DFT results

Within DFT-LDA, the (100) surface of YZnAsO (space group P4/nmm) (7.9 Å film) is found to have a valence band maximum below the vacuum level of 3.84 eV.
Within PET-OMAD-S (machine-learned potential), a (100)-oriented surface of YSc4N5 (space group C2/m, No. 12) (4.7 Å thin film) is found to have a specific surface energy of 3.19 J/m^2.
When bulk Ta2PdSe6 (C2/m) is measured, the band gap is 0 eV (a metal, no gap). A sheet of Ta2PdSe6 (space group C2/m) (2 layers) was studied in vdW-DF-cx, where its computed Eg equals 0.00 eV.
A (010)-oriented surface of TlAlPAs (space group Pm, No. 6) (10.4 Å thin film) was studied in DFT-LDA, where its computed minimum vertical band gap equals 0.847 eV.
As measured, TiO2 (P42/mnm) has a band gap of 3.1 eV (rutile, bulk). rutile TiO2 (space group P42/mnm) was studied in r²SCAN+rVV10, where its computed Eg equals 2.22 eV.
A neutral N interstitial in antifluorite Be2B (space group Fm-3m) (48-atom cell) was studied in GGA-PBE, where its mean density of states in a window of roughly ±0.4 eV centred on EF equals 0.223 states/eV per atom.
A neutral Si vacancy defect (Vac_Si) (next to 1 Mo, 5 Si and 4 W) in W3Mo2Si10 (space group C2/m, No. 12) (30-atom simulation cell, with respect to the elemental phases) was studied in GGA-PBEsol, where its formation energy equals 3.11 eV.
A Sr dopant on a K site (Sr_K) (next to 6 Cl) in K4Cl3Br (space group R-3m, No. 166) (biaxially strained by +1% in the (0001) plane ({111} in cubic notation), substituted fraction 1/16) was studied in GGA-PBE (remark: doubtful: it includes the strain energy of another functional's geometry), where its substitution energy equals 0.97 eV.